According to HISS, Ga2PSb (R3m) has a calculated minimum vertical band gap of 0.622 eV.
At the AM05 level, MgMoN2 (P63/mmc) (-4.5% biaxial strain in the (10-10) plane, other dimensions held) shows a strain energy per atom of 85.80 meV/atom and a mean biaxial stress (tension positive) of -35.19 GPa.
When unstrained Li3N (P6/mmm) is measured, the volume is 11.36 Å³/atom (diffraction). At the BEEF-vdW level, Li₃N (trilithium nitride) (#221) (+2% uniaxial strain along [001]) shows a cell volume per atom of 15 Å³/atom.
According to PBEsol, LiTlCl₂ (#63) has a cell volume per atom of 25 Å³/atom.
According to MACE-MPA-0+D3(BJ) (machine-learned potential), chalcopyrite silver aluminum ditelluride (+1.6% biaxial strain in the (110) plane) has a strain energy per atom of 3.259 meV/atom and a mean biaxial stress (tension positive) of 1.077 GPa.
Measurements on Co4N (Pm-3m) find an ordered moment of 1.75 μB (film, for Co, 17 K, polarised neutron reflectivity at 0.5 T). At the WC level, Co4N (Pm-3m) (+2% uniaxial strain along [111], other dimensions held) shows a density of states within about 0.2 eV of the Fermi energy of 1.370 states/eV per atom, a spin polarization around the Fermi energy of -80.48 % and a maximum local spin moment of 1.922 Bohr magnetons.
According to r²SCAN, Sr₂RuInO₆ (#225) (remark: not the ground state) has a maximum local spin moment of 1.777 Bohr magnetons.
According to r²SCAN, MgSc₂SnN₄ (#121) has a ρ_calc of 4.209 g/cm³, an average nearest-neighbor distance ⟨d_NN⟩ of 2.091 Å, a unit-cell edge length a of 4.869 Å, a lattice constant c of 9.617 Å and a Sn-site bond length averaged over the 4 nearest neighbours of 2.083 Å.
At the HSE06+D3(BJ) level, Y₃C₂ (#166) (remark: without LO-TO splitting) shows a highest Γ-point phonon frequency of 572 cm-1.
At the HSE06 level, Li₂MgHgF₆ (#146) shows a calculated band gap E_g of 5.0 eV.
At the r²SCAN level, NaCu₂VSe₄ (#111) (remark: doubtful) shows an effective mass of electrons of 2.70 mₑ.
According to r²SCAN, AgTlSe (#62) (remark: without LO-TO splitting) has a highest Γ-point phonon frequency of 155 cm-1.